Computed values

cubic Nb₂WMo (Fm3̄m, No. 225) by SevenNet-l3i5 (machine-learned potential) => compression modulus 228 GPa
tetragonal ScAg₃ (P4/nmm, No. 129) by DFT (PBEsol) => cell volume per atom 18.2 Å^3/atom
tetragonal MgHg₄Se₂Te₃ (I4̄m2, No. 119) by DFT (PBEsol) => heat of formation -0.29 eV/atom
monoclinic FeOCl (P2/c, No. 13) by LDA+U => maximum site-projected spin moment 3.979 Bohr magnetons
rhombohedral Ag₃TeSe₃Br (R3m, No. 160) by DFT (PBEsol) => theoretical direct gap E_g,dir 0.869 eV
antifluorite Mg₂C by optB88-vdW => theoretical direct gap E_g,dir 1.615 eV
D03 Mn₃Si, -1% [111] uniaxial strain by r2SCAN+SOC => density of states within about 0.2 eV of the Fermi energy 0.456 states/eV per atom, maximum site-projected spin moment 1.716 Bohr magnetons, magnitude of the largest atomic orbital magnetic moment 0.016 Bohr magnetons [observed: unstrained Mn3Si (Fm-3m): ordered moment = 1.72 μB (single crystal, for Mn, single-crystal neutron diffraction)]
rhombohedral CrGaB₂O₆ (R3̄, No. 148), magnetic ordering: 120° spiral by DFT (LDA) => maximum site-projected spin moment 2.663 Bohr magnetons, energy relative to the ferromagnetically initialized state 0.316 meV per Cr atom